According to rev-vdW-DF2, hexagonal BN (uniaxially strained by +2.4% along [1-100]) has a calculated band-gap energy of 3.97 eV. In experiments on unstrained BN (hexagonal, P63/mmc), the band gap is 5.9 eV.
At the EAM (force field) level, the Ta-Al compound TaAl [P-6m2] (remark: doubtful: it relaxed to a cell whose proportions differ from the given one's by over 8%) shows an atomic volume of 17.6 A^3/atom.
According to DFT (PBEsol), TlAgCd₂F₄Cl₂ [I4mm] (pressure: 1 GPa) (remark: without LO-TO splitting) has a highest Γ-point phonon frequency of 454 cm⁻¹.
At the DFT (PBEsol) level, Ba₃GeO [Imma] shows an atomic volume of 29.7 A^3/atom.
According to MS-B86bl, iridium boride (IrB₃) [P-6m2] has an atomic volume of 8.5 A^3/atom.
According to HSE06 hybrid DFT, magnesium zinc oxide (MgZnO₂) [I4₁/amd] (-1.5% isotropic strain within the (001) plane) has a calculated smallest valence-to-conduction band gap at the same k-point of 4.860 eV. In experiments on MgZnO2 (alloy, P63mc), the band gap is 4.5 eV (film).
According to r2SCAN+D3(BJ)-ATM, Li₂BeSiTe₄ [I-4] (remark: without LO-TO splitting) has a highest Γ-point phonon frequency of 445 cm⁻¹.
At the HSE06 hybrid DFT level, strontium copper silver telluride (Sr₂Cu₃AgTe₄) [C222] shows a highest zone-center phonon frequency of the computed cell of 145.6 cm⁻¹.
According to DFT-LDA, ScCuSeTe [R-3m] (remark: doubtful: it includes the strain energy of another functional's geometry) has a ΔHf of -0.88 eV/atom.
According to DFT (PBEsol), tungsten nitride (WN₂) [Fd-3m] (+1.2% isotropic strain within the (001) plane) has a strain energy of 2.225 meV atom⁻¹ and a mean in-plane stress (negative in compression) of 1.193 GPa.
According to PET-OMat-S (machine-learned potential), bismuth copper oxide (BiCuO₄) [Cmmm] has a lowest ω_opt(Γ) (< 0 if imaginary) of 50.22 cm⁻¹.
According to r2SCAN meta-GGA, Sc₄PAsSb₂ [P2/m] has a D(E) averaged from about 0.4 eV below to about 0.4 eV above EF of 0.188 states/eV per atom.
According to MACE-MPA-0 (machine-learned potential), Lu₂SbO₂ [I4/mmm] has a ΔHf of -2.85 eV/atom.
According to r2SCAN+rVV10, 1T-SiTe₂ [P-3m1] has an atomic volume of 28.0 A^3/atom.
According to r2SCAN meta-GGA, scandium aluminum carbide (Sc₃AlC) [Cmmm] (in the Sc₃AlO lattice) (remark: doubtful) has a λ of 0.304 and an electron mean free path λ (300 K) of 3.987 nm.
According to r2SCAN+SOC, La2AuCu [Fm-3m] has an atomic volume of 25.6 A^3/atom.